Calculated properties

1. InAl3N2P2 in Pm, Sn substituting for In, 1 in 4: TASK calculated largest spacing between adjacent energy levels near the Fermi level 0.572 eV, calculated energy gap between occupied and unoccupied states 0.000 eV
2. triclinic W$_2$La$_2$O$_9$ in P-1, no. 2, Sn$_{\mathrm{W}}$ (6-fold site), 1 of 4 replaced: r²SCAN (remark: doubtful) calculated largest spacing between adjacent energy levels near the Fermi level 2.310 eV
3. scandium aluminate perovskite in Pnma, no. 62: PBEsol+U calculated largest spacing between adjacent energy levels near the Fermi level 4.620 eV, calculated energy gap between occupied and unoccupied states 4.620 eV
4. tetragonal TiCu$_2$Rb$_2$S$_4$ in P4$_2$/mcm, no. 132: evGW@r2SCAN calculated largest spacing between adjacent energy levels near the Fermi level 3.363 eV, calculated energy gap between occupied and unoccupied states 3.363 eV; vs experimental value: band gap = 2.19 eV (optical absorption)
5. 8H-silicon carbide, Zn$_{\mathrm{Si}}$ (site 4 of 4), dopant: Zn, 12.5%: rSCAN (remark: doubtful) calculated largest spacing between adjacent energy levels near the Fermi level 0.358 eV; vs experimental value: undoped SiC (8-layer polytype, P63mc): band gap = 2.8 eV (optical)
6. CdI2-type silicon disulfide, Pb$_{\mathrm{Si}}$, 1 of 9 replaced: HSE calculated largest spacing between adjacent energy levels near the Fermi level 1.419 eV, calculated energy gap between occupied and unoccupied states 1.419 eV
7. tetragonal Cu$_2$BaO$_2$ in I4$_1$/amd, no. 141, Cs$_{\mathrm{Ba}}$, 1 of 6 replaced: r2SCAN0 calculated largest spacing between adjacent energy levels near the Fermi level 1.995 eV, calculated energy gap between occupied and unoccupied states 1.314 eV, M$_{tot}$ per cell 1 μ_B, maximum site-projected spin moment 0.223 μ_B
8. tetragonal hafnium germanate in P4/nbm, no. 125, neutral V$_{\mathrm{O}}$, 48-atom simulation cell: r²SCAN calculated largest spacing between adjacent energy levels near the Fermi level 3.323 eV, calculated energy gap between occupied and unoccupied states 3.323 eV
9. Pb5SnS5Se in P3m1, Cl substituting for Se, 1 in 4: HSE calculated largest spacing between adjacent energy levels near the Fermi level 0.521 eV, calculated energy gap between occupied and unoccupied states 0.000 eV
10. monoclinic Sr$_2$H$_3$B$_5$O$_{11}$ in C2, no. 5: DSH calculated largest spacing between adjacent energy levels near the Fermi level 9.803 eV, calculated energy gap between occupied and unoccupied states 9.803 eV
11. tetragonal GaZn$_2$LiS$_4$ in I-42m, no. 121, Cd$_{\mathrm{Zn}}$, 1 of 8 replaced: SCAN+rVV10 calculated largest spacing between adjacent energy levels near the Fermi level 2.933 eV, calculated energy gap between occupied and unoccupied states 2.933 eV
12. LuSi2TaO8 in I-4m2, neutral Si vacancy (site 2 of 2), 36-atom cell: DD-r2SCANH+SOC calculated largest spacing between adjacent energy levels near the Fermi level 4.883 eV, calculated energy gap between occupied and unoccupied states 4.883 eV
13. SnGe5SSe5 in Pm, neutral Se vacancy (site 5 of 5), 24-atom cell: LDA calculated largest spacing between adjacent energy levels near the Fermi level 0.315 eV, calculated energy gap between occupied and unoccupied states 0.315 eV
14. chalcopyrite silver aluminium telluride: B3PW91 calculated largest spacing between adjacent energy levels near the Fermi level 2.372 eV, calculated energy gap between occupied and unoccupied states 2.372 eV; vs experimental value: band gap = 2.27 eV
15. ZB gallium(III) arsenide, Sb$_{\mathrm{Ga}}$, 1 of 16 replaced: HSE calculated largest spacing between adjacent energy levels near the Fermi level 0.514 eV, calculated energy gap between occupied and unoccupied states 0.143 eV; vs experimental value: undoped GaAs (sphalerite, F-43m): band gap = 1.43 eV (at Γ)
16. KSrBrI2 in Cmcm, S substituting for Br, 25% S: PBEsol+D3(BJ) calculated largest spacing between adjacent energy levels near the Fermi level 3.152 eV, calculated energy gap between occupied and unoccupied states 0.321 eV
17. tetragonal In$_2$KClBr$_2$ in I4/mmm, no. 139, neutral V$_{\mathrm{Br}}$, 30-atom simulation cell: vdW-DF calculated largest spacing between adjacent energy levels near the Fermi level 1.674 eV, calculated energy gap between occupied and unoccupied states 0.000 eV
18. triclinic bismuth tantalate, Mo$_{\mathrm{Bi}}$ (site 2 of 2), 1 of 4 replaced: WC calculated largest spacing between adjacent energy levels near the Fermi level 1.655 eV, calculated energy gap between occupied and unoccupied states 0.709 eV; vs experimental value: undoped BiTaO4 (P-1): band gap = 2.77 eV (powder, UV-visible diffuse reflectance)
19. tetragonal ScGeNbO$_6$ in P4$_2$nm, no. 102: HSE calculated largest spacing between adjacent energy levels near the Fermi level 3.726 eV, calculated energy gap between occupied and unoccupied states 3.726 eV
20. monoclinic AlSc$_4$YN$_6$ in Cm, no. 8, neutral Y$_{\mathrm{Sc}}$ (site 2 of 4), 24-atom simulation cell: SCAN calculated largest spacing between adjacent energy levels near the Fermi level 0.612 eV, calculated energy gap between occupied and unoccupied states 0.612 eV
21. SnSb2Te4 in R-3m: GGA-PBEsol calculated largest spacing between adjacent energy levels near the Fermi level 0.256 eV, calculated energy gap between occupied and unoccupied states 0.256 eV
22. CoC$_4$N$_2$H$_4$Cl$_2$, freestanding sheet: HISS calculated largest spacing between adjacent energy levels near the Fermi level 3.275 eV, calculated energy gap between occupied and unoccupied states 3.275 eV, maximum site-projected spin moment 2.696 μ_B
23. Ni2GeO4 in Fd-3m, Ta substituting for Ni, 1 in 8: HSE (remark: doubtful: the moment doesn't fit the electron count, so bands are partly filled on this k-mesh) calculated largest spacing between adjacent energy levels near the Fermi level 0.268 eV, calculated energy gap between occupied and unoccupied states 0.000 eV, M$_{tot}$ per cell 12 μ_B, maximum site-projected spin moment 1.739 μ_B
24. Ba3Fe3Si2TaO14 in P321, neutral Ta-on-Si antisite, 46-atom cell: DD-r2SCANH (remark: not the ground state) calculated largest spacing between adjacent energy levels near the Fermi level 3.020 eV, calculated energy gap between occupied and unoccupied states 1.236 eV, M$_{tot}$ per cell 29 μ_B, maximum site-projected spin moment 4.042 μ_B
25. monoclinic CuKRbAs in P2$_1$/m, no. 11, Cs$_{\mathrm{Rb}}$, 1 of 8 replaced: GGA-PBEsol calculated largest spacing between adjacent energy levels near the Fermi level 1.037 eV, calculated energy gap between occupied and unoccupied states 1.037 eV
26. hexagonal barium nickelate in P6$_3$mc, no. 186, Cr$_{\mathrm{Ni}}$, 1 of 6 replaced: HSE (remark: doubtful) calculated largest spacing between adjacent energy levels near the Fermi level 2.708 eV
27. triclinic MoW$_3$S$_3$Te$_5$ in P1, no. 1, neutral V$_{\mathrm{S}}$ (site 1 of 3), 24-atom simulation cell: HSE calculated largest spacing between adjacent energy levels near the Fermi level 0.622 eV, calculated energy gap between occupied and unoccupied states 0.622 eV
28. monoclinic BiAt in C2/m, no. 12, neutral V$_{\mathrm{Bi}}$ (5-fold site), 24-atom simulation cell: HSE06+D3(BJ) calculated largest spacing between adjacent energy levels near the Fermi level 0.632 eV, calculated energy gap between occupied and unoccupied states 0.000 eV
29. JBW zeolite silicon dioxide: GW (G0W0@r2SCAN) calculated largest spacing between adjacent energy levels near the Fermi level 8.697 eV, calculated energy gap between occupied and unoccupied states 8.697 eV; vs experimental value: SiO2 (phase not stated): band gap = 9.0 eV (indirect)
30. BaWO4 in C2/c, S substituting for O, 1 in 16: mBEEF calculated largest spacing between adjacent energy levels near the Fermi level 3.860 eV, calculated energy gap between occupied and unoccupied states 3.860 eV
31. tetragonal BeCN$_2$ in I-4m2, no. 119: GAM calculated largest spacing between adjacent energy levels near the Fermi level 3.951 eV, calculated energy gap between occupied and unoccupied states 3.951 eV
32. rhombohedral ZnCd$_7$S$_7$Te in R3m, no. 160, neutral V$_{\mathrm{S}}$ (site 6 of 7), 48-atom simulation cell: HSE calculated largest spacing between adjacent energy levels near the Fermi level 0.492 eV, calculated energy gap between occupied and unoccupied states 0.492 eV